| Compound | Space group | System | Method | V/N [Å^3/atom] | observed |
|---|---|---|---|---|---|
| orthorhombic Hf3GeO8 | No. 65 | under 12 GPa pressure | DFT (PBEsol) | 9.8 | - |
| trigonal ordered In0.5Al0.5N | No. 156 | - | DFT-LDA | 12.5 | - |
| MoRu | P-6m2 | +0.8% biaxial strain in the (0001) plane | DFT (PBEsol) | 14.5 | - |
| rock-salt GaN | Fm-3m | -4.5% biaxial strain in the (001) plane | SevenNet-0+D3(BJ) (machine-learned potential) | 9.3 | unstrained GaN (P63mc): volume 11.52 Å³/atom (diffraction) |
| GaNbO4 | C2/m | - | PET-OMat-S (machine-learned potential) | 13.0 | GaNbO4 (C2): volume 12.59 Å³/atom (diffraction) |
| trigonal ordered W0.5Mo0.5S1.5Te0.5 | No. 156 | (0001) plane strained biaxially by -3% | PBE+D3(BJ) | 17.9 | - |
| rhombohedral ScInO3 | No. 161 | - | MACE-MPA-0+D3(BJ) (machine-learned potential) | 12.4 | - |
| cubic KTaO3 | No. 221 | (001) plane strained biaxially by -1.6% | DFT (PBEsol) | 12.4 | unstrained KTaO3 (Pm-3m): volume 12.69 Å³/atom (298 K, diffraction) |